Calculated properties

HfSiC2 in R3m, no. 160 (-1% axial strain in the [0001] direction) was studied in DFT (r2SCAN), where its energy relative to the unstrained cell equals 1.399 meV/atom and its uniaxial stress, positive in tension equals -3.397 GPa.
Within DFT-PBEsol, WSiC2 in P3m1, no. 156 is found to have a formation energy of 0.3 eV/atom.
When VB2 (C32 (AlB2 type), P6/mmm) at ambient pressure is measured, a = 2.998, c = 3.055 Å. When VB2 (hexagonal, P6/mmm) at ambient pressure is measured, the density is 5.1 g/cm³ (theoretical density). Within DFT-PBEsol, AlB2-type vanadium diboride in P6/mmm, no. 191 (external pressure of 15 GPa) is found to have a lattice constant a of 2.941 Å, a lattice constant c of 2.929 Å, a density of 5.489 g/cm³, a mean distance to the nearest neighbour of 1.880 Å, a shortest distance from V to its first shell of neighbours of 2.243 Å and a longest distance from V to its first shell of neighbours of 2.243 Å.
GaAlN2 in P3m1, no. 156 was studied in rSCAN, where its volume equals 11 Å³/atom.
Within DFT-PBEsol, RhNiTi2 in P4/mmm, no. 123 is found to have a lowest optical phonon at the zone centre (negative if imaginary) of 77.67 cm⁻¹.
Measurements on K (Im-3m) at ambient pressure find a plasma energy of 3.9 eV. Within DFT-PBEsol, bcc potassium (external pressure of 3 GPa) is found to have a density of states within about 0.2 eV of the Fermi level of 0.680 states/eV per atom, a mean Fermi velocity of 7.906 10⁵ m/s, a Drude plasma energy (mean over directions) of 4.754 eV and a resistivity times mean free path, ρλ (mean over directions) of 16.98 10⁻¹⁶ Ω m².
Experimentally, ZnY (Pm-3m) has a volume of 22.56 Å³/atom (diffraction). Within PET-OMat-S (machine-learned potential), B2 ZnY in Pm-3m, no. 221 is found to have a volume of 23 Å³/atom.
In the lab, Si (Fd-3m) shows a volume of 20.02 Å³/atom (300 K, diffraction). hexagonal diamond silicon in P63/mmc, no. 194 was studied in DFT-PBE, where its volume equals 20 Å³/atom.
Within GW (G0W0 from PBE), KAsF6 in R-3m is found to have a calculated band gap of 9.9 eV.
Within SCAN, O3-NaScO2 in R-3m is found to have a mean electron effective mass of 1.12 m_e.
MgNiSb in F-43m, no. 216 (fixed MgPdSb cell) was studied in DFT (LDA), where its calculated band gap equals 0.0 eV.
As measured, ZnTe (F-43m) has a volume of 28.22 Å³/atom (diffraction). ZnTe in F-43m was studied in r2SCAN+rVV10, where its volume equals 28 Å³/atom.